{"formula": "Cs3 F1 O4 Te1", "sg": "No. 215", "case": "biaxially strained by -1.5% in the (111) plane", "xc": "HSEsol+SOC", "theoretical band-gap energy [eV]": 4.96}
{"formula": "Al1 Li1 S2", "sg": "No. 156", "xc": "HSE12", "theoretical band-gap energy [eV]": 4.10}
{"formula": "MoN", "sg": "R3m", "case": "on the lattice of TiN", "xc": "HSE06", "theoretical band-gap energy [eV]": 0.00, "measured": "unstrained MoN (hexagonal, ordered, P63mc): band gap = 0 eV (a metal, no gap)"}
{"formula": "Co3 Mo1", "sg": "No. 221", "xc": "LAK", "theoretical band-gap energy [eV]": 0.00}
{"formula": "Ca1 Fe1 O1 S1", "sg": "No. 36", "case": "using the CaCoOS cell parameters", "xc": "HSE06", "theoretical band-gap energy [eV]": 2.67, "measured": "unstrained Ca1 Fe1 O1 S1 (polar hexagonal layered, CaZnOS type, P63mc): band gap = 1.43 eV (powder, diffuse reflectance UV-visible spectroscopy)"}
{"formula": "Cs1 La1 Se2", "sg": "No. 164", "case": "using the CsYSe2 cell parameters", "xc": "LDA", "theoretical band-gap energy [eV]": 1.69}
{"formula": "Ca2 F2 S1", "sg": "No. 164", "case": "+1.5% [0001]/[1-100] shear strain", "xc": "r2SCAN", "theoretical band-gap energy [eV]": 4.02}
{"formula": "Al2 N1 P1", "sg": "No. 31", "case": "biaxially strained by +3% in the (001) plane", "xc": "GW (G₀W₀@r2SCAN)", "theoretical band-gap energy [eV]": 1.42}
{"formula": "tetragonal YNbO4", "sg": "No. 88", "case": "-1.5% [001] uniaxial strain", "xc": "DD-RSH-CAM+SOC", "theoretical band-gap energy [eV]": 6.72, "measured": "YNbO4 (C2/c): optical gap = 4.4 eV (at an unstated temperature, from Tauc plots of transmittance, on a single crystal)"}
{"formula": "Mg1 Pd1 Pt4 Sb1", "sg": "No. 123", "xc": "LDA", "theoretical band-gap energy [eV]": 0.00}
{"formula": "O3 Si1 Zn1", "sg": "No. 161", "xc": "HISS", "theoretical band-gap energy [eV]": 7.28}
{"formula": "HfZrTiSe6", "sg": "Cm", "xc": "HSE06+D3(BJ)", "theoretical band-gap energy [eV]": 0.37}
{"formula": "Cs1 Rb1 Sc2 Se4", "sg": "No. 187", "xc": "mTASK", "theoretical band-gap energy [eV]": 2.83}
{"formula": "Ni1 P1 Si1", "sg": "No. 216", "case": "using the NiAlP cell parameters", "xc": "WC", "theoretical band-gap energy [eV]": 0.00}
{"formula": "Ge2 Os3 Sc3 Si1", "sg": "No. 189", "xc": "SCAN", "theoretical band-gap energy [eV]": 0.00}
{"formula": "Cd4SnTe5", "sg": "R-3m", "xc": "SOGGA", "theoretical band-gap energy [eV]": 0.00}
{"formula": "Li2 Ni1 O2", "sg": "No. 166", "xc": "PBEsol", "theoretical band-gap energy [eV]": 0.69}
{"formula": "N1 Ti2", "sg": "No. 164", "case": "using the Hf2N cell parameters", "xc": "vdW-DF-cx", "theoretical band-gap energy [eV]": 0.00}
{"formula": "Al1 Mg1 N1 S1", "sg": "No. 123", "xc": "r2SCANh", "theoretical band-gap energy [eV]": 1.32}
{"formula": "Ag2 In1 Mg1 Zr8", "sg": "No. 139", "case": "using the MgInZr8Cu2 cell parameters", "xc": "r2SCAN", "theoretical band-gap energy [eV]": 0.00}
{"formula": "N1 Ti1", "sg": "No. 194", "case": "initial structure: P63/mmc", "xc": "HSE06", "theoretical band-gap energy [eV]": 0.00, "measured": "N1 Ti1 (phase not stated): band gap = 0 eV (metallic, no gap)"}
{"formula": "Ga1 Ni2 Ta1", "sg": "No. 225", "xc": "HSEsol", "theoretical band-gap energy [eV]": 0.00}
{"formula": "Cd4 Sc1 Zr3", "sg": "No. 107", "xc": "HSE06", "theoretical band-gap energy [eV]": 0.00}
{"formula": "Ni1 O4 W1", "sg": "No. 13", "case": "+2% biaxial strain parallel to (001), zero out-of-plane strain", "xc": "r2SCAN+rVV10", "remark": "not the ground state", "theoretical band-gap energy [eV]": 1.81, "measured": "unstrained Ni1 O4 W1 (wolframite, P2/c): band gap = 2.97 eV"}